Computed values

Formula & Space group & System & Method & Remark & Result & experiment \\
\hline
HfTi$_3$Mo$_4$C$_8$ & P2/m & neutral hafnium on the titanium site (site 2 of 2), 32-atom cell, from the pure elements & r²SCAN & - & formation energy 0.16 eV & - \\
LiNbO3-type magnesium titanium trioxide(11$\bar{2}$0) & - & 7.6 Å film & HSE & - & theoretical band gap 4.77 eV & bulk MgTiO3 (R-3): band gap 3.7 eV (298 K) \\
Pt$_4$Pd$_3$ & Immm & neutral vacant platinum site (next to 5 Pd and 7 Pt), 35-atom cell & r²SCAN+SOC & - & density of states within about 0.4 eV of the Fermi level 1.427 states/eV per atom & - \\
MgMoF6 & C2/m & - & HSE03 & - & magnetic moment 0.25 μB/atom & - \\
Ca$_4$Mg$_3$ & R$\bar{3}$ & - & GGA-PBEsol & - & density of states within about 0.4 eV of the Fermi level 0.900 states/eV per atom; shear modulus (Hill average) 10.39 GPa; Young's modulus (Hill average) 27.29 GPa; elastic constant C11 48.40 GPa; elastic constant C12 15.41 GPa; elastic constant C13 9.77 GPa & - \\
LaNiSb & P6$_3$/mmc & - & r²SCAN & - & lattice constant a 4.398 Å; lattice constant c 8.535 Å; density 7.420 g/cm³; mean distance to the nearest neighbour 2.798 Å; shortest distance between two atoms 2.539 Å & a = 4.406, c = 8.396 Å (X-ray powder diffraction) \\
Ta$_2$WAl & P4/mmm & zinc dopant on an aluminum site, 1 in 8 & GGA-PBEsol & - & substitution energy 0.35 eV & - \\
Mn8Ga3Ge & Amm2 & - & GGA-PBEsol & - & density of states within about 0.4 eV of the Fermi level 0.947 states/eV per atom; spin polarisation near the Fermi level 20.35 %; largest spin moment on one atom 2.354 μB; energy of mixing from Mn2Ge and Mn2Ga in the I4/mmm structure -3.530 meV/atom & - \\
In$_3$P$_2$As & C2 & - & PET-OMAD-S (machine-learned potential) & - & bulk modulus 61 GPa & - \\
HgZn$_4$S$_2$Te$_3$(0 1 0) & Cm & 4.1 Å film & GGA-PBEsol & - & electron affinity 3.32 eV & - \\
ScOF (scandium oxide fluoride) & P4$_1$2$_1$2 & chlorine dopant on an oxygen site, 25% Cl & r²SCAN & - & lattice constant a 5.187 Å; lattice constant c 6.483 Å; mean distance from the doped site to its 3 nearest neighbours 2.548 Å; change in volume per atom 14.14 % & - \\
BaPdTe & I4$_1$md & - & HSE & - & electron effective mass 0.19 m_e & - \\
TaRuGe(11$\bar{2}$0) & P$\bar{6}$m2 & 8.5 Å film & HSE & - & work function 4.43 eV & - \\
SrPdIn(0 0 1) & Pnma & 4.2 Å film & r²SCAN & doubtful & density of states within about 0.2 eV of the Fermi level 0.620 states/eV per atom & - \\
ramsdellite titanium(IV) oxide & Pnma & cerium dopant on a titanium site, 1 in 8 & GGA-PBEsol & - & substitution energy 0.32 eV & - \\
YGa2Sb & P4/mmm & neutral Y vacancy, 32-atom cell & r²SCAN & - & density of states within about 0.4 eV of the Fermi level 0.429 states/eV per atom & - \\
KTaO3 & Pm-3m & - & r²SCAN & - & theoretical widest gap near the Fermi level 2.584 eV; theoretical gap between filled and empty levels 2.584 eV & band gap 3.5 eV (perovskite, approximate) \\
SnGeBi$_4$Te$_8$ & P2/m & freestanding sheet, 2 layers & HSE & - & electron affinity 4.19 eV & - \\
SrSiAs$_2$O$_8$(1 0 0) & C2/m & 3.9 Å film & HSE & - & electron affinity 5.46 eV & - \\
Sr$_4$TiCoO$_8$ & Cmmm & - & r²SCAN & doubtful: the average over energy may be far from the value at the Fermi level itself, and can even change the other way & density of states within about 0.4 eV of the Fermi level 0.277 states/eV per atom & - \\
Mg$_3$Zn$_3$S$_5$Se & P1 & - & HLE17 & - & theoretical band gap 3.63 eV & - \\
Cd6ZnSe3Te4 & P1 & neutral Te interstitial, 28-atom cell, from the pure elements & MACE-MPA-0+D3(BJ) (machine-learned potential) & - & formation energy 1.72 eV & - \\
Ir$_2$Sn$_3$(0 1 0) & C2/c & 6.0 Å film & GGA-PBEsol & - & density of states within about 0.2 eV of the Fermi level 0.447 states/eV per atom & - \\
ZrNb$_3$Ti$_2$Ge$_4$ & Amm2 & - & GGA-PBEsol & - & volume 16.5 Å³/atom & - \\
Cd$_2$SnBr$_6$ & C2/m & - & HISS+SOC & doubtful & hole mass (harmonic mean over directions) 1.369 m_e & - \\
In7As6Sb & P1 & neutral In vacancy (site 1 of 7), 28-atom cell, from the pure elements & r²SCAN+D3(BJ)-ATM & doubtful: it includes the strain energy of another functional's geometry & formation energy 3.57 eV & - \\
Sr3Co2O4Cl2 & - & (101) film, about 8 Å thick, with Mn for the outermost Co & GGA-PBEsol & - & work function 3.44 eV & - \\
Ti$_3$Zn$_2$Ga(1 0 0) & Cmmm & 4.0 Å film & LDA & doubtful: it includes the strain energy of another functional's geometry & surface energy 1.99 J/m2 & - \\
ScCoGa3 & Pm-3m & Li substituting for Ga (14-fold site), 1 in 18 & SOGGA & - & density of states within about 0.4 eV of the Fermi level 0.488 states/eV per atom & - \\
Hf2NbTe6 & C2/m & - & LDA & - & density of states within about 0.4 eV of the Fermi level 0.512 states/eV per atom & - \\
Ag$_5$Al$_3$(11$\bar{2}$0) & R3m & 7.3 Å film & HSE & doubtful: it includes the strain energy of another functional's geometry & surface energy 0.90 J/m2 & - \\
La$_2$PTe & R3m & - & r²SCAN+SOC & doubtful: it includes the strain energy of another functional's geometry & formation energy -1.85 eV/atom & - \\